Computed values

Cs3RbS2 (P-4m2); PBEsol; single-crystal elastic constant C13 9.89 GPa; single-crystal elastic constant C33 28.39 GPa; single-crystal elastic constant C44 5.14 GPa; Poisson's ratio from the Hill-averaged bulk and shear moduli 0.321; polycrystalline longitudinal sound velocity 2.608 km/s; S-wave velocity of the polycrystalline material 1.340 km/s
WTa₂Mo₆ (P-31m); EAM (force field); min. optical phonon freq. at Γ (imag. as negative) 89.87 1/cm
Li₂SiS₃ (Cmc2₁), at 4 GPa; PBEsol; min. optical phonon freq. at Γ (imag. as negative) 78.06 1/cm; average electronic part of the relative permittivity 4.713; zero-frequency electronic refractive index (directional average) 2.171
InB₄NSb₄ (R3m); HSE06; near-Fermi-level density of states (DOS, window half-width ≈ 0.2 eV) 0.031 states/eV per atom
Ni₃Ge (P6₃/mmc), [1-100] axis strained uniaxially by +2.4%; r2SCAN-L; volume 11.4 Å³/atom
Ba₂ZnCuP₂ (P-6m2); r2SCAN; near-Fermi-level density of states (DOS, window half-width ≈ 0.2 eV) 0.406 states/eV per atom; spin polarisation near the Fermi level -8.55 %; largest single-site spin moment (m_max) 0.057 Bohr magnetons; direction-averaged Drude plasma frequency 2.595 eV; bare in-plane plasma frequency ω_p,ab 3.054 eV; free-carrier plasma energy in the c direction 1.241 eV
SrLa₂Te₂F₄ (I4/mmm); vdW-DF2; volume 22.9 Å³/atom
beta-Co₂As₂O₇ (C2/m); HISS; volume 11.8 Å³/atom; vs observed: Co2As2O7 (P-1): volume 11.81 Å³/atom (295 K, diffraction)
corundum-type V₂O₃ (R-3c); r2SCAN+rVV10; magnetic moment per atom 0.80 μB per atom
K₂Y₂Se₃S (Cm); vdW-DF2; volume 30.4 Å³/atom
LiZnSBr (P3m1); r2SCAN (remark: doubtful); hole effective mass (harmonic mean over directions) 0.476 m₀
PbTi2O5 (Pmmn); r2SCAN; min. optical phonon freq. at Γ (imag. as negative) 33.25 1/cm; average electronic part of the relative permittivity 4.836; zero-frequency electronic refractive index (directional average) 2.199
2H-AlN, [0001] axis strained uniaxially by +1%; SCAN+rVV10; strain energy 1.031 meV atom⁻¹; applied uniaxial stress (σ > 0 for tension) 3.566 GPa
VPtGa (F-43m); LDA; min. optical phonon freq. at Γ (imag. as negative) 212.8 1/cm
Sc₂Se₃ (R-3c); OFR2; formation energy -1.80 eV atom⁻¹
MgTiGa₂ (P4/mmm); MS2; volume 16.2 Å³/atom
YZrN2 (R-3m); optB86b-vdW; formation energy -2.01 eV atom⁻¹
W₃NbSi₈ (P4/mmm); r2SCAN; volume 13.7 Å³/atom
Hf₂NiIr (Fm-3m); PBEsol (remark: doubtful); Fermi-surface average of v_F 4.541 10⁵ m/s
Mg3STe2 (P-3m1); HSE06; volume 23.1 Å³/atom
Al5P2As2Sb (Imm2), at 4 GPa; MS-PBEl; computed E_g (direct) 1.210 eV
NaYO₂ (P6₃/mmc), [11-20] axis strained uniaxially by -2%; r2SCAN; total (electronic + ionic) dielectric constant 13.6
FeB-type TiSi; BEEF-vdW; near-Fermi-level density of states (DOS, window half-width ≈ 0.2 eV) 0.314 states/eV per atom
CaS3 (Aea2), -2.25% biaxial strain in the (001) plane; HSE06; computed E_g (direct) 1.965 eV
GaAlSb2 (P-4m2); PBEsol (remark: without LO-TO splitting); maximum zone-center phonon frequency (no LO-TO splitting) 325 1/cm
BaZnGa₂Ge (I-4m2); SevenNet-0 (machine-learned potential); single-crystal elastic constant C44 8.00 GPa; Poisson's ratio from the Hill-averaged bulk and shear moduli 0.405; polycrystalline longitudinal sound velocity 3.041 km/s; S-wave velocity of the polycrystalline material 1.215 km/s; Θ_D (elastic) 143.7 K
BaPtCuGe2 (I-4m2); LDA; computed band gap 0.00 eV
Li₂InAlSe₃S (P1); PBEsol; effective mass of electrons 0.27 m₀
Mo₄IrRh₃ (I4/mmm); PET-OMAD-S (machine-learned potential); arithmetic mean of the Voigt and Reuss shear moduli 147.8 GPa; aggregate Young's modulus Y (VRH) 374.8 GPa; maximum phonon frequency at Γ (simulation cell) 221.8 1/cm; mixing energy relative to MoIr and MoRh in the P4/mmm structure -3.941 meV atom⁻¹; Poisson's ratio from the Hill-averaged bulk and shear moduli 0.267; polycrystalline longitudinal sound velocity 6.025 km/s
Sc₂CuIn (P4/mmm); SG4 (remark: without LO-TO splitting); maximum zone-center phonon frequency (no LO-TO splitting) 233 1/cm
NbMnIrNi (Pmmm); r2SCAN+rVV10; magnetic moment per atom 0.68 μB per atom
InGdPtGe₂ (I-4m2); PBEsol; formation energy -0.53 eV atom⁻¹